Calculated properties

Crystal; Symmetry; Case; experiment; Theory; Remark; Volume [Å³/atom]
BaLa2O2; I4/mmm, no. 139; +3% equibiaxial strain in (110); -; AM05; doubtful: it relaxed to a cell whose proportions differ from the given one's by over 8%; 33.3
Ba3CaO9Ru2; P-3m1, no. 164; -; Ba3CaO9Ru2 (P63/mmc): volume 14.64 Å³/atom (diffraction); DFT (LDA); -; 13.2
MoS4Sn; Pmmn, no. 59; -; -; r²SCAN+D3(BJ); -; 20.5
CeInLi2; P4/mmm, no. 123; -; -; MS0; -; 20.3
LiCa2AlSe4; I-4; -; -; sX-LDA; -; 27.2
ScP; P63/mmc; started as wurtzite; ScP (Fm-3m): volume 18.74 Å³/atom (diffraction); PET-OMAD-S (machine-learned potential); -; 22.4
MgNSc2; P63/mmc, no. 194; +3% equibiaxial strain in (0001); -; MACE-MPA-0 (machine-learned potential); -; 18.9
AlIn3P2Sb2; P3m1, no. 156; +1% equibiaxial strain in (10-10); -; DFT-r2SCAN; -; 29.1
Cs3F3O3Te; R3, no. 146; -; -; DFT (LDA); -; 20.0
Ba3Fe2PbO9; P-3m1; -; -; DFT-r2SCAN; not the ground state; 13.3
B2Cu2S3Se; P1, no. 1; -; -; DFT-r2SCAN; -; 14.7
BrCsF6; R-3m, no. 166; -; BrCsF6 (R-3): volume 17.48 Å³/atom (diffraction); DFT-r2SCAN; -; 18.4